DFT results

Formula, Symmetry, System, Functional, Result, measured
ordered TiGe0.5Si0.5, P4/mmm, -, DFT-LDA, volume 14.3 Å³/atom, -
SbSBr, Pnma, "(001) biaxial strain, ε = +0.75%", PBE+D3(BJ), lattice constant a 8.242 Å; lattice constant b 3.959 Å; lattice constant c 9.651 Å; density 4.929 g/cm³; mean distance to the nearest neighbour 2.653 Å; shortest distance from Sb to its first shell of neighbours 2.510 Å, "SbSBr (Pnma): a = 8.26, b = 3.97, c = 9.79 Å (diffraction, on the paper's own axes); unstrained SbSBr (Pnma): density 4.94 g/cm³ (298 K, X-ray)"
AlIn4GaTe3Se3, -, "2D sheet, ε_biax = +1.5% in plane", DFT (PBEsol), "energy relative to the unstrained cell 2.870 meV/atom; mean in-plane stress, positive in tension 0.994 N/m", -
PbGa4Te7, P-3m1, "(0001) biaxial strain, ε = -4.5%", PBE+D3, calculated band gap 0.00 eV, -
InTe, P63/mmc, -2.4% biaxial strain in the (0001) plane, PET-MAD-S 1.6+D3(BJ) (machine-learned potential), "energy relative to the unstrained cell 9.239 meV/atom; mean in-plane stress, positive in tension -1.814 GPa", -
WMoO6, Pmm2, +0.75% uniaxial strain along [001], DFT (PBEsol), "energy relative to the unstrained cell 0.167 meV/atom; uniaxial stress, positive in tension 1.006 GPa", -
AgVF6, P42nm, -, PBE+U, lattice constant a 5.327 Å; lattice constant c 9.806 Å, -
AlN, -, "(0001) biaxial strain, ε = -0.8%", PBEsol+D3(BJ), calculated band gap 4.38 eV, "unstrained AlN (adamantine, P63mc): band gap 6.2 eV (300 K)"
TaWMo2Se8, Pmm2, -1.2% biaxial strain in the (010) plane, PBE+D3(BJ), "energy relative to the unstrained cell 4.213 meV/atom; mean in-plane stress, positive in tension -2.737 GPa", -
V2WTiO8, Pm, -, DFT (PBEsol), volume 10.3 Å³/atom, -
ordered GaP0.4As0.4Sb0.2, I-4m2, -, GFN1-xTB (tight binding), elastic constant C44 35.72 GPa, -
Li3In, I4/mmm, -, DFT (PBE), elastic constant C44 28.22 GPa, -
GeSi3O8, Pmmm, +0.75% shear strain between [001] and [100], SevenNet-l3i5 (machine-learned potential), energy relative to the unstrained cell 0.249 meV/atom; shear stress 1.271 GPa, -
NbBGe2, P3m1, -, DFT (PBEsol), lowest optical phonon at the zone centre (negative if imaginary) 131.6 cm⁻¹, -
Al6P5As, P3m1, at 1 GPa, PBEsol+D3, calculated band gap 1.12 eV, -
ordered Al0.5In0.5Sb, P-4m2, "[001] axis strained by +1.5%, remaining dimensions unchanged", DFT-LDA, mean distance to the nearest neighbour 2.710 Å; shortest distance from Al to its first shell of neighbours 2.682 Å; longest distance from Al to its first shell of neighbours 2.682 Å, -